Experimentally, O7Sc2Si2 (C2/m) has a = 6.503, b = 8.498, c = 4.682 Å (structure refinement, on the paper's own axes) and a density of 3.3 g/cm³ (thortveitite). When thortveitite (O7Sc2Si2) is calculated with PBEsol, the lattice parameter a is 6.486 Å, the b-axis lattice constant is 8.502 Å, the c is 4.702 Å, the density is 3.387 g/cm^3, the ⟨dNN⟩ is 1.715 Å and the angle β between the conventional lattice vectors a and c is 102.6 °.
Experimentally, LiNi2Sn (Fm-3m) has a = 5.963 Å (diffraction). When Heusler LiNi2Sn is calculated with PBEsol, the lattice parameter a is 5.916 Å, the density is 7.796 g/cm^3 and the ⟨dNN⟩ is 2.562 Å.
Experimentally, unstrained AgInO2 (3-layer polytype, R-3m) has a = 3.276, c = 18.875 Å (powder X-ray diffraction). When delafossite AgInO2 in R-3m (+2.4% biaxial strain in the (0001) plane) is calculated with PBEsol, the lattice parameter a is 3.364 Å, the c is 18.56 Å, the density is 6.974 g/cm^3, the ⟨dNN⟩ is 2.093 Å, the smallest first-neighbour distance of silver is 2.056 Å and the longest Ag–neighbour distance in the first coordination sphere is 2.056 Å.
Experiment gives F2Sr (Fm-3m) a = 5.78 Å and a density of 4.2 g/cm³. When cubic F2Sr is calculated with PBEsol, the lattice parameter a is 5.767 Å, the density is 4.349 g/cm^3, the ⟨dNN⟩ is 2.497 Å and the average distance d_avg from F to the 4 nearest atoms is 2.497 Å.
Experiment gives NNi3 (P6322) a = 4.62, c = 4.3 Å (hexagonal, recovered from 20 GPa and 2000 K, electron diffraction). Experiment gives NNi3 (hexagonal, P6322) a density of 7.66 g/cm³. We ran PBEsol on epsilon-NNi3 and found that its lattice parameter a is 4.546 Å, its c is 4.240 Å, its density is 8.320 g/cm^3 and its ⟨dNN⟩ is 1.857 Å.
In the lab, SSc (Fm-3m) shows a = 5.166 Å (diffraction) and a density of 3.66 g/cm³ (x-ray). When rock-salt SSc is calculated with PBEsol, the lattice parameter a is 5.152 Å, the density is 3.740 g/cm^3 and the ⟨dNN⟩ is 2.576 Å.
When ordered Hf0.5Ti0.5N in R3m, rhombohedral is calculated with PBEsol, the lattice parameter a is 3.336 Å, the c is 16.30 Å, the density is 8.066 g/cm^3 and the ⟨dNN⟩ is 2.012 Å.
Measurements on unstrained PtS (P42/mmc) find a = 3.47, c = 6.11 Å (X-ray powder diffraction). Measurements on unstrained PtS (tetragonal, P42/mmc) find a density of 10.25 g/cm³ (298 K). We ran PBEsol on PtS in P42/mmc (-0.75% uniaxial strain along [001]) and found that its lattice parameter a is 3.483 Å, its c is 6.021 Å, its density is 10.32 g/cm^3, its ⟨dNN⟩ is 2.302 Å, its smallest first-neighbour distance of platinum is 2.302 Å and its longest Pt–neighbour distance in the first coordination sphere is 2.302 Å.